Simulation summary

crystal & space group & case & observed & theory & remark & theoretical E$_{gap}$ [eV] \\
\hline
PbMo$_{3}$Nb$_{3}$Ge & R3 & - & - & optB86b-vdW & - & 0.0 \\
Cu$_{2}$CaO$_{3}$ & Pmmn & - & - & PBEsol+D3 & - & 0.0 \\
Sn$_{3}$Mg$_{4}$S$_{7}$ & Imm2 & at 2 GPa & - & DFT-HSE06 & - & 0.5 \\
CaRb$_{2}$Se$_{2}$O$_{8}$ & R$\bar{3}$m & -2.25% biaxial strain in the (0001) plane, other dimensions held & - & DFT-PBEsol & - & 3.7 \\
KAu2P & I-42d & +0.75% biaxial strain in the (001) plane & - & MGGAC & - & 1.2 \\
β-quartz GeO$_{2}$ & P6$_{2}$22 & - & GeO2 (rutile, P42/mnm): band gap = 4.68 eV (10 K, optical absorption) & HSE12s & - & 5.7 \\
Ta$_{2}$YLaO$_{8}$ & P2 & - & - & BLYP & - & 4.0 \\
C$_{2}$H$_{4}$S$_{2}$ & Pna2$_{1}$ & - & - & vdW-DF & - & 1.9 \\
InYb$_{3}$C & Pm$\bar{3}$m & -0.5% uniaxial strain along [111] & - & GAM & 4f levels left out & 0.0 \\
Pd$_{6}$MnNb & P4/mmm & - & - & DFT-HSE06 & - & 0.0 \\
CoAuNa$_{2}$O$_{4}$ & Pm & - & - & DFT-HSE06 & - & 3.6 \\
CuMoNbTi & Pmmm & +1.5% biaxial strain in the (001) plane & - & DFT (LDA) & - & 0.0 \\